DFT results

Within DFT-PBEsol, ScTiNO2 (space group I2_12_12_1, #24) is found to have a harmonic mean of the directional hole effective masses of 0.849 m₀.
Li5BrI4 (space group I4/mmm, #139) was studied in DFT (LDA), where its calculated energy gap equals 4.00 eV.
Within DFT-PBEsol, AlGaAsSb (space group Cc) is found to have an empirically predicted hardness H_V of 5.279 GPa, a polycrystalline longitudinal sound velocity of 4.757 km/s, an isotropic aggregate V_S of 2.713 km/s and a Debye temperature Θ_D from the average sound velocity of 304.4 K.
Within DFT-PBEsol, Hf2N2Se (space group Immm, #71) is found to have a ΔE_f of -1.75 eV atom⁻¹.
Within DFT-PBEsol, MoWS6 (space group C2/m, #12) is found to have a mean atomic volume of 18.7 Å3/atom.
Y3B2 (space group R-3m) (on the lattice of Y3C2) was studied in HSE06+D3(BJ) (remark: without LO-TO splitting), where its top zone-centre optical mode equals 510 cm-1.
Within DFT-r2SCAN, Mg2ZnN2 (space group I4/mmm, #139) is found to have a direction-averaged lattice contribution to the thermal conductivity at room temperature of 17.87 W m-1 K-1, a lattice thermal conductivity perpendicular to the c axis at room temperature of 16.61 W m-1 K-1, a κ_ph ∥ c at room temperature of 20.38 W m-1 K-1 and an average lattice thermal conductivity of the isotopically pure crystal at room temperature of 19.05 W m-1 K-1.
Al3P2As (space group P-4m2) was studied in DFT-r2SCAN, where its ΔE_f equals -0.70 eV atom⁻¹.
RuAl5 (space group I4/mcm, #140) was studied in DFT-r2SCAN, where its bulk resistivity at room temperature equals 51.8 uOhm cm.
Within DFT-HSE06, La2RhAu (space group Amm2, #38) is found to have an electronic DOS in a window of about ±0.2 eV centered on the Fermi energy of 0.520 states/eV per atom and a mean Fermi speed of 5.174 10⁵ m/s.
Within DFT-PBEsol, delta-hafnium(III) nitride (applied [110]–[001] shear of +1.8%) is found to have an electronic DOS in a window of about ±0.2 eV centered on the Fermi energy of 0.299 states/eV per atom, a mean Fermi speed of 10.97 10⁵ m/s, an isotropically averaged Drude plasma energy of 9.257 eV, a direction-averaged ρλ of 6.581 10⁻¹⁶ Ω m², a total energy per atom referenced to zero strain of 1.291 meV/atom and a shear stress of 2.063 GPa. Measurements on HfN (Fm-3m) find a plasma energy of 8.09 eV (film, 295 K, Drude-Lorentz fit to published optical spectra).
Within DFT-PBEsol, Na4SrP2 (space group R-3m, #166) is found to have a harmonic mean of the directional hole effective masses of 0.648 m₀, an arithmetic mean of the Voigt and Reuss shear moduli of 18.60 GPa, an aggregate Young's modulus Y (VRH) of 46.76 GPa, an elastic tensor component C11 of 64.10 GPa and an elastic tensor component C12 of 27.12 GPa.